Simulation summary

According to DFT-PBEsol, monoclinic YLuSi2O7 (C2, monoclinic) has a mean electron effective mass of 0.48 m_e. At the MACE-MPA-0 (machine-learned potential) level, the neutral O vacancy (next to 4 Mg and 2 Zn) in cubic ordered Mg0.75Zn0.25O (Pm-3m, cubic) (relative to the pure elements, supercell of 32 atoms) shows a formation energy of 6.11 eV. According to DFT (r2SCAN), hexagonal Cu3Sn (P63/mmc, hexagonal) has a lattice constant a of 5.529 Å and a lattice constant c of 4.257 Å. At the HSE06@PBE level, monoclinic SnGeSiN4(010) (P21/m, monoclinic) (t_film = 7.8 Å) shows an electron affinity of 5.17 eV. According to DFT-PBEsol, a neutral B interstitial in LiPt6Zn (P4/mmm) (32-atom cell) has a largest shift of a host atom of 0.248 Å. According to MACE-MPA-0 (machine-learned potential), trigonal MoSi3C4(11-20) (P3m1, trigonal) (t_film = 6.2 Å) has a surface energy of 2.35 J/m2. According to MACE-MPA-0 (machine-learned potential), trigonal SnSi5(11-20) (P3m1, trigonal) (slab thickness 7.9 Å, H-passivated) has a surface energy relative to the bulk and H2 molecules of 0.033 J/m². At the DFT-PBEsol level, monoclinic CaCoSi2O6 (C2/c, monoclinic) shows a net magnetic moment of 0.30 μB/atom. At the DFT (LDA) level, L21 Ru2TiSn(110) (t_film = 4.4 Å) shows a work function of 4.72 eV. According to HSE06@PBE, wurtzite aluminum phosphide(10-10) (t_film = 6.7 Å) has an ionization energy of 6.24 eV. At the rSCAN level, O replacing N (next to 6 W) in hexagonal Ta2W3CN4 (P-6m2, hexagonal) (with 25% oxygen) shows a density of states within about 0.4 eV of the Fermi level of 0.309 states/eV per atom. At the PET-MAD-S 1.6 (machine-learned potential) level, orthorhombic SnSSe(110) (Imma, orthorhombic) (t_film = 8.0 Å) shows a surface energy of 0.35 J/m2. In experiments on Ta2O5 (phase not stated), the electron affinity is 3.3 eV. At the HSE06@PBE level, the (010) surface of Ta2O5 (Cmmm) (6.6 Å film) shows an electron affinity of 3.04 eV. According to r2SCAN+D3(BJ), a neutral Te-on-Pt antisite defect in 1T-platinum ditelluride (27-site supercell) has a mean outward shift of the defect site's first shell of neighbours of 0.248 Å and a largest shift of a host atom of 0.249 Å. At the MACE-MPA-0 (machine-learned potential) level, a two-dimensional crystal of PdTa2S3Se3 shows a formation energy of -0.78 eV/atom. At the DFT-PBEsol level, orthorhombic TaTiRu2(100) (Pmma, orthorhombic) (t_film = 4.4 Å) shows a surface energy of 2.42 J/m2. Experimentally, PbMo0.5W0.5O4 (alloy, tungstenian wulfenite (chillagite), I41/a) has a density of 7.5 g/cm³ (single crystal, natural mineral, specific gravity, W:Mo about 1:1). At the DFT-PBEsol level, tetragonal Pb2MoWO8 (I-4, tetragonal) shows a density of 7.710 g/cm³, a mean distance to the nearest neighbour of 1.923 Å, a lattice constant a of 5.447 Å, a lattice constant c of 11.94 Å, a mean distance from Mo to its 4 nearest neighbours of 1.781 Å and a mean distance from W to its 4 nearest neighbours of 1.800 Å. According to DFT-PBEsol, a neutral H vacancy in HCdOCl (P63mc) (32-atom cell) has a mean outward shift of the defect site's first shell of neighbours of 0.095 Å and a largest shift of a host atom of 0.095 Å. According to PBE+D3(BJ), a neutral Te-on-Bi antisite defect (next to 1 Se and 5 Te) in triclinic BiSbSeTe2 (P1, triclinic) (relative to the pure elements, supercell of 30 atoms) (remark: doubtful) has a formation energy of 1.04 eV. At the DFT-PBEsol level, tetragonal lithium zinc thiophosphate(100) (I-4, tetragonal) (t_film = 5.7 Å) shows a surface energy of 0.30 J/m2. According to AM05, Fe5PtNi4 (Pmmm) has a density of states within about 0.4 eV of the Fermi level of 0.815 states/eV per atom, a spin polarisation near the Fermi level of -36.38 % and a largest spin moment on one atom of 2.641 μB. At the DFT-PBEsol level, Sn replacing vanadium in orthorhombic NbVO5 (Pnma, orthorhombic) (1 out of 4) shows a lattice constant a of 12.02 Å, a lattice constant b of 5.597 Å, a lattice constant c of 7.060 Å, a mean distance from the doped site to its 4 nearest neighbours of 1.913 Å and a change in volume per atom of 3.041 %. At the RPBE level, fcc ruthenium(111) (t_film = 8.7 Å) (remark: doubtful: it includes the strain energy of another functional's geometry) shows a surface energy of 2.25 J/m2. According to PET-OMat-S (machine-learned potential), the (11-20) surface of InVC2 (R3m) (8.5 Å film) has a surface energy of 1.38 J/m2. At the hybrid DFT (HSE06) level, Sn replacing Ga in a sheet of GaAlO3 (1 out of 7) shows a calculated gap between filled and empty levels of 0.555 eV, a net spin moment of the cell of 1 μB and a largest spin moment on one atom of 0.191 μB. According to PBE+D3(BJ), a two-dimensional crystal of rhombohedral Sb2SSeTe (R3m, rhombohedral) (1 monolayer) (remark: doubtful) has an ionization energy of 5.43 eV. In experiments on SnSe (Fm-3m), the volume is 27.27 Å³/atom (diffraction). At the DFT-PBEsol level, rock-salt tin selenide shows a volume of 26.3 Å³/atom. According to DFT (LDA), trigonal SiGe5C6 (P31m, trigonal) has a mean electron effective mass of 0.33 m_e. According to vdW-DF-cx, orthorhombic LaBi2(110) (Cmce, orthorhombic) (t_film = 9.2 Å) has a calculated band gap of 0.00 eV. At the revTPSS level, the neutral Zr vacancy in monoclinic zirconia (P21/c, monoclinic) (24-site supercell) shows a net spin moment of the cell of 4 μB and a largest spin moment on one atom of 0.730 μB. At the MS2 level, orthorhombic CaCdAsI (Pmm2, orthorhombic) shows a calculated band gap of 1.37 eV. According to PBE+D3(BJ), As replacing Te in trigonal PtSTe (P3m1, trigonal) (1 out of 9) has a lattice constant a of 3.819 Å, a lattice constant c of 4.723 Å, a mean distance from the doped site to its 3 nearest neighbours of 2.518 Å and a change in volume per atom of -1.198 %.